Calculated properties

In experiments on AlN (P63mc), the thermal conductivity is 285 W/(m K) (295 K). When AlN (F-43m) is calculated with GGA-PBEsol, the directionally averaged lattice thermal conductivity κ_L at room temperature is 284.3 W/m·K and the mean κ_lat of the monoisotopic crystal at room temperature is 284.8 W/m·K.
When Sc2S3 (P21/m) is calculated with PET-OMat-S (machine-learned potential), the directionally averaged lattice thermal conductivity κ_L at room temperature is 3.909 W/m·K and the mean κ_lat of the monoisotopic crystal at room temperature is 3.920 W/m·K.
We ran r²SCAN on ZnIn2SnN4 (I-4, No. 82) (remark: doubtful) and found that its directionally averaged lattice thermal conductivity κ_L at room temperature is 46.06 W/m·K, its phonon thermal conductivity along the c-axis at room temperature is 42.49 W/m·K and its mean κ_lat of the monoisotopic crystal at room temperature is 50.20 W/m·K.
When NaLiZnO2 (P3m1, No. 156) is calculated with r²SCAN, the directionally averaged lattice thermal conductivity κ_L at room temperature is 5.774 W/m·K, the κ_ph(300 K) perpendicular to the c axis is 6.589 W/m·K, the phonon thermal conductivity along the c-axis at room temperature is 4.146 W/m·K and the mean κ_lat of the monoisotopic crystal at room temperature is 5.860 W/m·K.
Experiment gives unstrained MgZn2Se3 (alloy, P63mc) a thermal conductivity of 2.287 W/(m K) (295 K, photopyroelectric calorimetry). We ran PET-OMat-S (machine-learned potential) on MgZn2Se3 (I-4m2) (-1% biaxial strain in the (001) plane) and found that its directionally averaged lattice thermal conductivity κ_L at room temperature is 11.61 W/m·K, its κ_ph(300 K) perpendicular to the c axis is 12.97 W/m·K and its mean κ_lat of the monoisotopic crystal at room temperature is 12.13 W/m·K.
We ran r²SCAN on KLi6AsO6 (R-3m, No. 166) and found that its directionally averaged lattice thermal conductivity κ_L at room temperature is 10.73 W/m·K, its κ_ph(300 K) perpendicular to the c axis is 10.97 W/m·K, its phonon thermal conductivity along the c-axis at room temperature is 10.26 W/m·K and its mean κ_lat of the monoisotopic crystal at room temperature is 10.91 W/m·K.
Experimentally, unstrained CuAlO2 (delafossite, R-3m) has a thermal conductivity of 3.5 W/(m K) (298 K). We ran PET-OMat-S (machine-learned potential) on 2H-CuAlO2 (P63/mmc) (-1% biaxial strain in the (11-20) plane) and found that its directionally averaged lattice thermal conductivity κ_L at room temperature is 48.80 W/m·K, its κ_ph(300 K) perpendicular to the c axis is 46.79 W/m·K, its phonon thermal conductivity along the c-axis at room temperature is 52.84 W/m·K and its mean κ_lat of the monoisotopic crystal at room temperature is 49.52 W/m·K.
We ran PET-MAD-S 1.6 (machine-learned potential) on GaAlBP3 (P3m1, No. 156) (at 16 GPa) and found that its directionally averaged lattice thermal conductivity κ_L at room temperature is 53.64 W/m·K, its κ_ph(300 K) perpendicular to the c axis is 64.24 W/m·K, its phonon thermal conductivity along the c-axis at room temperature is 32.44 W/m·K and its mean κ_lat of the monoisotopic crystal at room temperature is 55.96 W/m·K.
When GaSe (P-6m2) at ambient pressure is measured, the thermal conductivity is 16.2 W/(m K) (single crystal, in the basal plane, 300 K, read from curves of Guseinov & Rasulov 1966) and the thermal conductivity is 2 W/(m K) (single crystal, along c, 300 K, read from curves of Guseinov & Rasulov 1966). When GaSe (phase not stated) at ambient pressure is measured, the thermal conductivity is 9 W/(m K) (in the basal plane). We ran r2SCAN+D3(BJ) on beta-GaSe (P63/mmc, No. 194) (at 0.5 GPa) and found that its directionally averaged lattice thermal conductivity κ_L at room temperature is 19.02 W/m·K, its κ_ph(300 K) perpendicular to the c axis is 27.23 W/m·K, its phonon thermal conductivity along the c-axis at room temperature is 2.604 W/m·K and its mean κ_lat of the monoisotopic crystal at room temperature is 20.12 W/m·K.
We ran PET-MAD-S 1.6 (machine-learned potential) on ordered AlAs0.5Sb0.5 (R3m, No. 160) (uniaxial [11-20] strain of -1%) and found that its directionally averaged lattice thermal conductivity κ_L at room temperature is 37.80 W/m·K, its κ_ph(300 K) perpendicular to the c axis is 40.34 W/m·K, its phonon thermal conductivity along the c-axis at room temperature is 32.72 W/m·K and its mean κ_lat of the monoisotopic crystal at room temperature is 38.46 W/m·K.
We ran r²SCAN on Rb2Na2SeTe (P4mm) and found that its directionally averaged lattice thermal conductivity κ_L at room temperature is 1.133 W/m·K, its κ_ph(300 K) perpendicular to the c axis is 1.246 W/m·K, its phonon thermal conductivity along the c-axis at room temperature is 0.909 W/m·K and its mean κ_lat of the monoisotopic crystal at room temperature is 1.139 W/m·K.
When InBN2 (P-4m2) (-0.75% biaxial strain in the (110) plane) is calculated with PET-MAD-S 1.6 (machine-learned potential), the directionally averaged lattice thermal conductivity κ_L at room temperature is 31.21 W/m·K, the κ_ph(300 K) perpendicular to the c axis is 32.59 W/m·K, the phonon thermal conductivity along the c-axis at room temperature is 28.46 W/m·K and the mean κ_lat of the monoisotopic crystal at room temperature is 31.42 W/m·K.
When Ag2SiSe2Te (Cmc21) is calculated with GGA-PBEsol (remark: doubtful), the directionally averaged lattice thermal conductivity κ_L at room temperature is 0.643 W/m·K and the mean κ_lat of the monoisotopic crystal at room temperature is 0.648 W/m·K.
We ran PET-OMAD-S (machine-learned potential) on CsYHgSe3 (Cmcm, No. 63) and found that its directionally averaged lattice thermal conductivity κ_L at room temperature is 0.754 W/m·K and its mean κ_lat of the monoisotopic crystal at room temperature is 0.757 W/m·K.
When ordered Cd0.5Zn0.5S (P63mc, No. 186) is calculated with PET-MAD-S 1.6 (machine-learned potential), the directionally averaged lattice thermal conductivity κ_L at room temperature is 8.449 W/m·K, the κ_ph(300 K) perpendicular to the c axis is 8.626 W/m·K, the phonon thermal conductivity along the c-axis at room temperature is 8.097 W/m·K and the mean κ_lat of the monoisotopic crystal at room temperature is 8.806 W/m·K.
When Mg2SeS (P-4m2) (4 + 4 superlattice) is calculated with GGA-PBEsol, the directionally averaged lattice thermal conductivity κ_L at room temperature is 9.847 W/m·K, the κ_ph(300 K) perpendicular to the c axis is 11.65 W/m·K, the phonon thermal conductivity along the c-axis at room temperature is 6.241 W/m·K and the mean κ_lat of the monoisotopic crystal at room temperature is 10.30 W/m·K.
When Al4P2AsSb (R3m, No. 160) (under biaxial strain of +3% in the (0001) plane) is calculated with PET-OMAD-S (machine-learned potential), the directionally averaged lattice thermal conductivity κ_L at room temperature is 20.80 W/m·K, the κ_ph(300 K) perpendicular to the c axis is 26.59 W/m·K and the mean κ_lat of the monoisotopic crystal at room temperature is 20.92 W/m·K.
When GaAlAsSb (Pmm2, No. 25) (at 1.5 GPa) is calculated with PET-OMat-S (machine-learned potential), the directionally averaged lattice thermal conductivity κ_L at room temperature is 29.55 W/m·K and the mean κ_lat of the monoisotopic crystal at room temperature is 29.99 W/m·K.
In the lab, HfSiO4 (I41/amd) shows a thermal conductivity of 13.3 W/(m K) (polycrystal, 97.6% dense, 303 K, laser flash and hot disk) and a thermal conductivity of 11 W/(m K) (polycrystal, 295 K). When HfSiO4 (I41/amd, No. 141) is calculated with r²SCAN, the directionally averaged lattice thermal conductivity κ_L at room temperature is 20.36 W/m·K, the κ_ph(300 K) perpendicular to the c axis is 19.64 W/m·K, the phonon thermal conductivity along the c-axis at room temperature is 21.80 W/m·K and the mean κ_lat of the monoisotopic crystal at room temperature is 20.50 W/m·K.
When Ge5SiN8 (F-43m) (-0.75% biaxial strain in the (111) plane) is calculated with PET-OMat-S (machine-learned potential), the directionally averaged lattice thermal conductivity κ_L at room temperature is 39.27 W/m·K, the κ_ph(300 K) perpendicular to the c axis is 38.72 W/m·K, the phonon thermal conductivity along the c-axis at room temperature is 40.37 W/m·K and the mean κ_lat of the monoisotopic crystal at room temperature is 41.59 W/m·K.
When ordered Zn0.25Cd0.75Te (P-43m, No. 215) is calculated with GGA-PBEsol, the directionally averaged lattice thermal conductivity κ_L at room temperature is 5.164 W/m·K and the mean κ_lat of the monoisotopic crystal at room temperature is 5.246 W/m·K.
We ran PET-OMAD-S (machine-learned potential) on AlB4N5 (I-4, No. 82) (at 8 GPa) and found that its directionally averaged lattice thermal conductivity κ_L at room temperature is 185.2 W/m·K, its κ_ph(300 K) perpendicular to the c axis is 186.6 W/m·K, its phonon thermal conductivity along the c-axis at room temperature is 182.4 W/m·K and its mean κ_lat of the monoisotopic crystal at room temperature is 198.2 W/m·K.
When Ca3ZnN2O (P4/mmm) is calculated with r²SCAN, the directionally averaged lattice thermal conductivity κ_L at room temperature is 9.474 W/m·K, the κ_ph(300 K) perpendicular to the c axis is 9.369 W/m·K, the phonon thermal conductivity along the c-axis at room temperature is 9.682 W/m·K and the mean κ_lat of the monoisotopic crystal at room temperature is 9.906 W/m·K.
When ordered In0.25Ga0.75As (P3m1, No. 156) is calculated with PET-MAD-S 1.6 (machine-learned potential), the directionally averaged lattice thermal conductivity κ_L at room temperature is 18.89 W/m·K, the κ_ph(300 K) perpendicular to the c axis is 21.15 W/m·K, the phonon thermal conductivity along the c-axis at room temperature is 14.35 W/m·K and the mean κ_lat of the monoisotopic crystal at room temperature is 19.14 W/m·K.
When ScAgO2 (P63/mmc, No. 194) (under biaxial strain of +0.5% in the (0001) plane) is calculated with PET-OMAD-S (machine-learned potential), the directionally averaged lattice thermal conductivity κ_L at room temperature is 16.44 W/m·K, the κ_ph(300 K) perpendicular to the c axis is 14.19 W/m·K, the phonon thermal conductivity along the c-axis at room temperature is 20.95 W/m·K and the mean κ_lat of the monoisotopic crystal at room temperature is 16.50 W/m·K.
We ran PET-OMAD-S (machine-learned potential) on BaZnO2 (R-3m, No. 166) (at 3 GPa) and found that its directionally averaged lattice thermal conductivity κ_L at room temperature is 6.177 W/m·K, its κ_ph(300 K) perpendicular to the c axis is 5.759 W/m·K, its phonon thermal conductivity along the c-axis at room temperature is 7.011 W/m·K and its mean κ_lat of the monoisotopic crystal at room temperature is 6.220 W/m·K.
We ran PET-OMAD-S (machine-learned potential) on Zn2SSe (P3m1) (-0.5% biaxial strain in the (0001) plane) and found that its directionally averaged lattice thermal conductivity κ_L at room temperature is 17.10 W/m·K, its κ_ph(300 K) perpendicular to the c axis is 17.90 W/m·K, its phonon thermal conductivity along the c-axis at room temperature is 15.49 W/m·K and its mean κ_lat of the monoisotopic crystal at room temperature is 17.89 W/m·K.
When ZnSiN2 (I-42d, No. 122) (at 1.5 GPa) is calculated with r²SCAN, the directionally averaged lattice thermal conductivity κ_L at room temperature is 57.04 W/m·K, the κ_ph(300 K) perpendicular to the c axis is 55.70 W/m·K, the phonon thermal conductivity along the c-axis at room temperature is 59.72 W/m·K and the mean κ_lat of the monoisotopic crystal at room temperature is 60.08 W/m·K.
We ran PET-OMAD-S (machine-learned potential) on SrVNO2 (P4mm, No. 99) and found that its directionally averaged lattice thermal conductivity κ_L at room temperature is 8.486 W/m·K, its κ_ph(300 K) perpendicular to the c axis is 9.789 W/m·K, its phonon thermal conductivity along the c-axis at room temperature is 5.878 W/m·K and its mean κ_lat of the monoisotopic crystal at room temperature is 8.506 W/m·K.
In the lab, BaB2SnO6 (R-3) shows a thermal conductivity of 5.4 W/(m K) (low-temperature cofired ceramic). When dolomite-type BaB2SnO6 is calculated with GGA-PBEsol (remark: doubtful), the directionally averaged lattice thermal conductivity κ_L at room temperature is 3.631 W/m·K, the κ_ph(300 K) perpendicular to the c axis is 4.327 W/m·K, the phonon thermal conductivity along the c-axis at room temperature is 2.239 W/m·K and the mean κ_lat of the monoisotopic crystal at room temperature is 3.661 W/m·K.
When AlSb (F-43m) is measured, the thermal conductivity is 0.56 W/(cm K) (zincblende, 300 K). When AlSb is calculated with PET-MAD-S 1.6 (machine-learned potential), the directionally averaged lattice thermal conductivity κ_L at room temperature is 48.25 W/m·K and the mean κ_lat of the monoisotopic crystal at room temperature is 49.71 W/m·K.
When CaTe (P63/mmc, No. 194) (uniaxial [1-100] strain of +0.5%) is calculated with PET-OMat-S+D3(BJ) (machine-learned potential), the directionally averaged lattice thermal conductivity κ_L at room temperature is 5.777 W/m·K, the κ_ph(300 K) perpendicular to the c axis is 5.322 W/m·K, the phonon thermal conductivity along the c-axis at room temperature is 6.688 W/m·K and the mean κ_lat of the monoisotopic crystal at room temperature is 5.971 W/m·K.